| Crystal | Space group | System | lab value | Theory | Remark | top zone-centre optical mode [cm^-1] |
|---|---|---|---|---|---|---|
| HfSSe | - | ultrathin sheet, +0.75% biaxial strain in its plane | - | PET-MAD-S 1.6 (machine-learned potential) | without LO-TO splitting | 299 |
| hexagonal tungsten monocarbide | - | -3% biaxial strain in the (0001) plane | - | GGA-PBE | without LO-TO splitting | 646 |
| HfMoN2 | #123 | - | - | SevenNet-0 (machine-learned potential) | without LO-TO splitting | 438 |
| wurtzite InN | P63mc | +2% biaxial strain in the (10-10) plane | InN (F-43m): highest zone-centre phonon = 457 cm⁻¹ (film, Raman scattering) | SevenNet-l3i5+D3(BJ) (machine-learned potential) | without LO-TO splitting | 550 |
| Mg2CaHgS4 | #160 | - | - | SevenNet-l3i5 (machine-learned potential) | without LO-TO splitting | 321 |
| Ru2CuAl6 | C2/m | - | - | PET-OMAD-S (machine-learned potential) | without LO-TO splitting | 426 |
| LiNbO3-type magnesium metasilicate | - | -0.8% uniaxial strain along [1-100] | unstrained MgSiO3 (R-3): highest zone-centre phonon = 802 cm⁻¹ (powder, 293 K, Raman spectroscopy) | rigid-ion Morse (force field) | without LO-TO splitting | 952 |
| GeSnO2 | #99 | at 2 GPa | - | PBE+D3 | without LO-TO splitting | 472 |
| ScCu2InO4 | P-3m1 | - | - | GGA-PBE | without LO-TO splitting | 699 |
| Ba2IrO4 | #139 | +3% uniaxial strain along [100], other dimensions held | - | MACE-MPA-0 (machine-learned potential) | without LO-TO splitting | 487 |
| AuCu3-type MgPd3 | - | - | - | MACE-MPA-0 (machine-learned potential) | without LO-TO splitting | 229 |
| Cd2Zn2Se3Te | #6 | - | - | Stillinger-Weber (force field) | without LO-TO splitting | 307 |
| Mg2Pb | Fm-3m | - | - | GGA-PBEsol | without LO-TO splitting | 203 |
| MgNi2In | #225 | on the lattice of MgAg2In | - | GGA-PBEsol | without LO-TO splitting | 179 |
| SrAu5 | #191 | +1.5% uniaxial strain along [0001], other dimensions held | - | GGA-PBE | without LO-TO splitting | 163 |
| FeBr2 (iron dibromide) | - | ultrathin sheet | - | SevenNet-0 (machine-learned potential) | without LO-TO splitting | 231 |
| Al2NP | #156 | at 10 GPa | - | PBE+D3 | without LO-TO splitting | 695 |
| Hg5SeTe4 | #44 | - | - | PET-OMat-S (machine-learned potential) | without LO-TO splitting | 146 |
| SiGe | P-6m2 | - | Si0.5Ge0.5 (diamond-type random alloy, Fd-3m): highest zone-centre phonon = 490 cm⁻¹ (film, 300 K, Raman scattering) | MACE-MPA-0 (machine-learned potential) | without LO-TO splitting | 394 |
| ZrN (zirconium(III) nitride) | #194 | -1% uniaxial strain along [0001] | - | r²SCAN | without LO-TO splitting | 477 |
| CuPt-ordered InGaSb2 | R3m | -2.4% biaxial strain in the (0001) plane, other dimensions held | - | PET-MAD-S 1.6 (machine-learned potential) | without LO-TO splitting | 215 |
| B2NP | #160 | - | - | PET-MAD-S 1.6 (machine-learned potential) | without LO-TO splitting | 1010 |
| SnO2 (tin(IV) oxide) | #155 | - | SnO2 (P42/mnm): highest zone-centre phonon = 781 cm⁻¹ (Raman) | GGA-PBE | without LO-TO splitting | 811 |
| AlB2N3 | #8 | - | - | GGA-PBE | without LO-TO splitting | 1284 |